Computed values

SnSrSe3 [P6_3/mmc, no. 194] by DFT-PBEsol (remark: without LO-TO splitting) -> top zone-centre optical mode 212 1/cm
TiSnPb2O6 [Pmm2, no. 25] by MACE-MPA-0 (machine-learned potential) -> lowest optical phonon frequency at Γ (imaginary shown as negative) -41.03 1/cm
Tl5Te3 [I4/mcm, no. 140] by rev-vdW-DF2 -> DOS within ~0.4 eV of EF 0.318 states/eV per atom
PdPt7GeSi7 [Pm, no. 6], +0.75% uniaxial strain along [001] by SevenNet-0 (machine-learned potential) -> average volume per atom 15.6 Å³/atom
ordered In0.75Ga0.25Te0.75Se0.25 [Immm, no. 71] by PET-OMAD-S (machine-learned potential) -> formation energy from the elements -0.29 eV/atom
PbH4 [Cmcm, no. 63] by DFT-PBEsol -> DOS within ~0.2 eV of EF 0.147 states/eV per atom
ordered Hg0.25Zn0.75S0.75Se0.25 [P3m1, no. 156] by AM05 -> theoretical energy band gap 0.77 eV
face-centered cubic Mo by AM05 -> average volume per atom 15.5 Å³/atom; vs observed: Mo (Im-3m): volume 15.59 Å³/atom (diffraction)
ordered Sn1.5Ge0.5SiN4 [Pm, no. 6] by HSE06@PBE -> theoretical energy band gap 2.46 eV
B2 W0.5Mo0.5, started as P4/mmm by AM05 -> formation energy from the elements -0.01 eV/atom
GaIn5P6 [P3m1, no. 156], +1.5% uniaxial strain along [0001], other dimensions held by HSE06@PBE -> theoretical energy band gap 1.15 eV
InCu2ScO4 [P-3m1, no. 164], +1% uniaxial strain along [1-100] by DFT-PBE -> strain energy 0.605 meV per atom, σ (uniaxial, tension positive) 1.436 GPa
ordered In0.5Ga0.25Al0.25N [P3m1, no. 156] by HSE06@PBE -> theoretical smallest valence-to-conduction band gap at the same k-point 1.509 eV
ordered CdS0.25Se0.375Te0.375 [Pm, no. 6] by Stillinger-Weber (force field) (remark: without LO-TO splitting) -> top zone-centre optical mode 352 1/cm
ordered Mg0.25Hg0.25Zn0.5S [P3m1, no. 156], P3m1 order with 40% unlike pairs by DFT-r2SCAN -> energy relative to the P3m1 ordering with 20% unlike pairs 1.093 meV per atom
ordered GaP0.2As0.8 [R3m, no. 160], +1.5% biaxial strain in the (0001) plane by DFT-PBEsol -> orientationally averaged effective hole mass (harmonic average) 0.087 m_e, strain energy 4.710 meV per atom, average in-plane stress (σxx + σyy)/2 (tensile > 0) 2.354 GPa